Q: What does r²SCAN give for Cu1 Nb3 (P4/nmm, #129)?
A: The V/N is 16.6 Å³ per atom.

Q: What does r²SCAN give for Bi2 Ca7 Si2 (R-3m, #166)?
A: The V/N is 33.0 Å³ per atom.

Task: estimate the r2SCAN+rVV10 result for indium antimonate (InSbO4) (Cmmm, #65).
Answer: V/N 12.2 Å³ per atom

Q: What does r²SCAN give for Sc1 Se2 (Pnma, #62)?
A: The V/N is 25.2 Å³ per atom.

Task: estimate the r2SCAN+D4 result for C1 I1 Y1 (C2/m, #12).
Answer: V/N 24.9 Å³ per atom
Measurements on it find a volume of 24.03 Å³/atom (diffraction).

Q: What does r2SCAN+rVV10 give for β-divanadium pentoxide (P21/m, #11)?
A: The V/N is 11.1 Å³ per atom.
When V2O5 (Pmmn) is measured, the volume is 12.91 Å³/atom (diffraction).

Task: estimate the r2SCAN+rVV10 result for trifluoramine (NF3) (P213, #198).
Answer: V/N 13.9 Å³ per atom

Q: What does r²SCAN give for magnesium indate (MgIn2O4) (R3m, #160)?
A: The V/N is 13.0 Å³ per atom.

Q: What does r²SCAN give for RaLa2ZnTe5 (I4/mcm)?
A: The V/N is 34.2 Å³ per atom.

Task: estimate the r²SCAN result for Ga6 Ge2 Li2 Ni9 (R-3m, #166).
Answer: V/N 13.2 Å³ per atom

Q: What does r²SCAN give for Cu1 Li2 S2 Se2 V1 (Cmm2, #35)?
A: The V/N is 22.9 Å³ per atom.

Q: What does r2SCAN+rVV10 give for lithium vanadium disulfide (LiVS2) (P63/mmc, #194)?
A: The V/N is 14.7 Å³ per atom.
As measured, LiVS2 (P-3m1) has a volume of 15.19 Å³/atom (diffraction).